Calculated properties

According to HSE06 with spin-orbit coupling, ZnO has an n-side electron DOS mass of 0.26 mₑ and a calculated offset of the lowest direct gap above the band gap of 0.00 eV. According to r²SCAN+rVV10, ZrNF [P2₁/c, monoclinic] has a mass per unit volume of 5.47 g/cm3, an energy relative to the most stable decomposition products of -89 meV per atom and an energy of cohesion of 6.78 eV atom⁻¹. At the DFT-r2SCAN level, HfZr2N4 [Pnma] (temperature: 300) shows a κ_ph ∥ c (300 K, BTE, r2SCAN) of 3.97 W/m·K. At the Slack's formula on r²SCAN's elastic constants level, ZnGeAsP [I2₁2₁2₁, orthorhombic] shows a phonon thermal conductivity at T = 300 K (Slack model) of 12.09 W/m·K. At the r²SCAN+rVV10 level, laffittite (AgHgAsS₃) shows a calculated E_g^dir of 1.48 eV. Measurements on it find an optical gap of 1.9 eV (at an unstated temperature). According to DFT-r2SCAN, Hf₂GeSi [Amm2, orthorhombic] has a calculated energy gap of 0.00 eV. According to strained cells' stresses (r²SCAN+rVV10), Li₂SiS₃ [Cmc2₁, orthorhombic] has a longitudinal modulus used as AMSET input of 66 GPa. According to r²SCAN+rVV10, Sr4Sn3O10 [I4/mmm] has a magnetic moment per atom of 0.00 μB per atom.